According to DFT-PBEsol, antiperovskite Mn4N [Pm-3m] has a lowest q = 0 optical phonon frequency ν_opt (minus sign if imaginary) of 130.7 cm-1. According to BEEF-vdW, RbKAuSb [P2_1/m] has a lowest q = 0 optical phonon frequency ν_opt (minus sign if imaginary) of 31.75 cm-1. According to DFT-HSE06, Ag2Cu2InSn [I4mm] (on the lattice of Pd2Cu2InSn) has a lowest q = 0 optical phonon frequency ν_opt (minus sign if imaginary) of 72.20 cm-1. According to DFT-r2SCAN, ordered Mg0.5Hg0.5S [Pmc2_1] has a lowest q = 0 optical phonon frequency ν_opt (minus sign if imaginary) of 23.63 cm-1, a κl,avg (300 K) of 1.799 W/mK and a mean κ_lat of the monoisotopic crystal at T = 300 K of 1.826 W/mK. At the DFT-PBEsol level, L12 Ni3Fe ((001)-plane biaxial strain: +2.4%) shows a lowest q = 0 optical phonon frequency ν_opt (minus sign if imaginary) of 177.4 cm-1. According to DFT-HSE06, Cs4ZnSb2 [R-3m] has a lowest q = 0 optical phonon frequency ν_opt (minus sign if imaginary) of 20.47 cm-1. According to DFT-PBEsol, Ag2ZnIn [Cmmm] has a lowest q = 0 optical phonon frequency ν_opt (minus sign if imaginary) of 24.49 cm-1. According to DFT-r2SCAN, B20 PtAl [P2_13] (uniaxial strain ε = +3.6% along [111]) has a lowest q = 0 optical phonon frequency ν_opt (minus sign if imaginary) of 92.23 cm-1. At the DFT-r2SCAN level, Hf3ZrO [Pm-3m] shows a lowest q = 0 optical phonon frequency ν_opt (minus sign if imaginary) of 114.8 cm-1, an EPC constant λ of 0.378 and an electron mean free path (EMFP) at 300 K of 6.215 nm. According to DFT-PBEsol, BeZn2Te3 [P3m1] (external pressure of 1 GPa) has a lowest q = 0 optical phonon frequency ν_opt (minus sign if imaginary) of 35.52 cm-1. According to DFT-r2SCAN, wurtzite AlAs (external pressure of 4 GPa) has a lowest q = 0 optical phonon frequency ν_opt (minus sign if imaginary) of 71.31 cm-1, a κl,avg (300 K) of 87.35 W/mK, a basal-plane (⊥ c) lattice thermal conductivity at T = 300 K of 87.73 W/mK, a κL,c(300 K) of 86.60 W/mK and a mean κ_lat of the monoisotopic crystal at T = 300 K of 87.35 W/mK. Experimentally, AlAs (F-43m) at ambient pressure has a thermal conductivity of 98 W/(m K) (300 K) and a thermal conductivity of 0.91 W/(cm K), or 91 W/(m K). Experimentally, AlAs (zincblende, F-43m) at ambient pressure has a thermal conductivity of 91 W/(m K) (298 K). At the PET-OMat-S (machine-learned potential) level, CdZr2N [R3m] shows a lowest q = 0 optical phonon frequency ν_opt (minus sign if imaginary) of 77.75 cm-1. At the DFT-PBEsol level, FeB2 [Pmmn] (at the lattice parameters of RuB2) shows a lowest q = 0 optical phonon frequency ν_opt (minus sign if imaginary) of 169.4 cm-1. According to DFT-PBEsol, CaRu2GeAs [I4mm] has a lowest q = 0 optical phonon frequency ν_opt (minus sign if imaginary) of 140.3 cm-1. At the DFT-PBEsol level, GaAl3Sb3As [R3m] shows a lowest q = 0 optical phonon frequency ν_opt (minus sign if imaginary) of 38.95 cm-1. At the DFT-HSE06 level, MgYAuGa [F-43m] (uniaxial strain ε = +2% along [110]) shows a lowest q = 0 optical phonon frequency ν_opt (minus sign if imaginary) of 78.27 cm-1. According to AM05, LaCuO2 [P63/mmc] has a lowest q = 0 optical phonon frequency ν_opt (minus sign if imaginary) of 30.75 cm-1. According to r2SCAN+D4, Cs2BaCl4 [I4/mmm] has a lowest q = 0 optical phonon frequency ν_opt (minus sign if imaginary) of -38.67 cm-1, an average ε∞ of 2.301, a polarization-averaged long-wavelength refractive index of 1.517 and a birefringence Δn (ne − no) of 0.022. According to MACE-MPA-0 (machine-learned potential), Ru5Pt3 [Amm2] has a lowest q = 0 optical phonon frequency ν_opt (minus sign if imaginary) of 70.23 cm-1. At the DFT-PBEsol level, GeTiO4 [P2_1/c] shows a lowest q = 0 optical phonon frequency ν_opt (minus sign if imaginary) of 36.24 cm-1, a κl,avg (300 K) of 7.391 W/mK and a mean κ_lat of the monoisotopic crystal at T = 300 K of 7.444 W/mK. At the DFT-r2SCAN level, Sc2YAl2N5 [R3m] shows a lowest q = 0 optical phonon frequency ν_opt (minus sign if imaginary) of 113.3 cm-1, a κl,avg (300 K) of 6.297 W/mK, a basal-plane (⊥ c) lattice thermal conductivity at T = 300 K of 6.444 W/mK, a κL,c(300 K) of 6.003 W/mK and a mean κ_lat of the monoisotopic crystal at T = 300 K of 6.298 W/mK. According to DFT-r2SCAN, BaNbP2O8 [C2/m] (uniaxial strain ε = +0.75% along [100]) has a lowest q = 0 optical phonon frequency ν_opt (minus sign if imaginary) of 61.83 cm-1. According to DFT-r2SCAN, CdZn2SeTeS [Cm] has a lowest q = 0 optical phonon frequency ν_opt (minus sign if imaginary) of 29.87 cm-1. According to DFT-PBEsol, Cu3Au-type ZnPt3 (at the lattice parameters of CoPt3) has a lowest q = 0 optical phonon frequency ν_opt (minus sign if imaginary) of 122.0 cm-1.